DFT results

Within PBE0@PBE, the (110) face of rock-salt strontium selenide [Fm-3m, no. 225] (thickness t = 11.0 Å) is found to have an ionization energy of 5.04 eV. In experiments on BP (F-43m), the smallest direct gap is 4.25 eV (film, photo- and electroreflectance). Within PBEsol, the (110) face of zinc-blende boron phosphide [F-43m, no. 216] (thickness t = 20.8 Å) is found to have a calculated smallest direct gap of 1.350 eV.